With r2SCAN, we obtain for ThNb₂C₂ [C2/c, monoclinic] a theoretical band gap Eg of 0.00 eV.

With r2SCAN, we obtain for PaC [Fm-3m] a theoretical band gap Eg of 0.00 eV.

Calculations on ordered Sr₀.₅Ca₀.₅ClF [P4/nmm, tetragonal] with HSE06 yield a theoretical band gap Eg of 6.92 eV.

Calculations on BaAl(BO₃)F₂ [P6̄2c, hexagonal] with HSE06 yield a theoretical band gap Eg of 8.30 eV. Measurements on it find an optical gap of 7.52 eV (UV absorption edge).

Calculations on HgP [R3̄m, rhombohedral] with r2SCAN yield a theoretical band gap Eg of 0.41 eV.

With HSE06, we obtain for Rb3FeO3 [C2/m] a theoretical band gap Eg of 3.53 eV.

Calculations on BaTeS₃ [Pnma, orthorhombic] with HSE06 yield a theoretical band gap Eg of 2.68 eV.

With HSE06, we obtain for Sb₃O₄F [P2₁/c, monoclinic] a theoretical band gap Eg of 3.99 eV.

With HSE06, we obtain for Bi₂Mg₄O₉ [P3̄c1, trigonal] a theoretical band gap Eg of 3.03 eV.

With DD-r2SCANH with spin-orbit coupling, we obtain for Ba₆Sc₂Ga₄O₁₅ [P2/c, monoclinic] a theoretical band gap Eg of 6.26 eV.

Calculations on AgCr₅S₈ [Cm, monoclinic] with r2SCAN yield a theoretical band gap Eg of 0.74 eV.

With r2SCAN+U, we obtain for Li₅Ni₃Mn₂O₁₀ [P1̄, triclinic] a theoretical band gap Eg of 0.65 eV.

With r2SCAN, we obtain for L12 PdCu₃ a theoretical band gap Eg of 0.00 eV. In experiments on PdCu3 (Fm-3m), the band gap is 0 eV (a metal, no gap).

Calculations on Mn₇Co [Im3̄m, cubic] with r2SCAN yield a theoretical band gap Eg of 0.00 eV.

Calculations on AgBr2Cl [Cm] with r2SCAN yield a theoretical band gap Eg of 0.97 eV.

Calculations on Ga₂Si₂O₇ [C2/m, monoclinic] with r2SCAN yield a theoretical band gap Eg of 4.56 eV.

Calculations on LiNiPO₄ [Cmcm, orthorhombic] with r2SCAN+U yield a theoretical band gap Eg of 3.80 eV. As measured, LiNiPO4 (Pnma) has an optical gap of 5.1 eV (powder, main absorption edge in diffuse reflectance).

With HSE06, we obtain for ScAl₂CON [R3m, rhombohedral] a theoretical band gap Eg of 2.19 eV.

With HSE06, we obtain for ordered Ga₀.₅Al₀.₅PO₄ [C2, monoclinic] a theoretical band gap Eg of 6.98 eV.

Calculations on Ca₂BeN₂ [C2/m, monoclinic] with r2SCAN yield a theoretical band gap Eg of 1.71 eV.

Calculations on ordered CdSn₀.₅Si₀.₅As₂ [I4̄, tetragonal] with HSE06 with spin-orbit coupling yield a theoretical band gap Eg of 0.84 eV.

Calculations on SrRhSiN [P4/nmm, tetragonal] with r2SCAN yield a theoretical band gap Eg of 0.00 eV.

Calculations on Cu₂HgSiTe₃Se [Cm, monoclinic] with HSE06 yield a theoretical band gap Eg of 0.70 eV.

With G0W0 with spin-orbit coupling, we obtain for ZnBe3Te4 [P-43m] a theoretical band gap Eg of 2.87 eV.

Calculations on Sr₂Cu₂CoO₂S₂ [I4/mmm, tetragonal] with HSE06 yield a theoretical band gap Eg of 2.64 eV.

With r2SCAN+rVV10, we obtain for NaAcS2 [R-3m] a theoretical band gap Eg of 3.07 eV.

With HSE06, we obtain for K₂Ge(OH)₆ [R3̄, rhombohedral] a theoretical band gap Eg of 6.35 eV.

With HSE06, we obtain for Ga₄Ge₃O₁₂ [P1̄, triclinic] a theoretical band gap Eg of 4.00 eV.

Calculations on Gd₃NCl₆ [P1̄, triclinic] with HSE06 yield a theoretical band gap Eg of 4.94 eV.

With HSE06, we obtain for Li₂Ga₇ [Cm, monoclinic] a theoretical band gap Eg of 0.32 eV.

With evGW0, we obtain for cubic LaGaO₃ a theoretical band gap Eg of 5.30 eV. As measured, LaGaO3 (Pnma) has a band gap of 4.4 eV.

Calculations on rock-salt SnSe with r2SCAN+rVV10 (remark: without spin-orbit coupling) yield a theoretical band gap Eg of 0.00 eV. In experiments on SnSe (B29, Pnma), the band gap is 0.88 eV.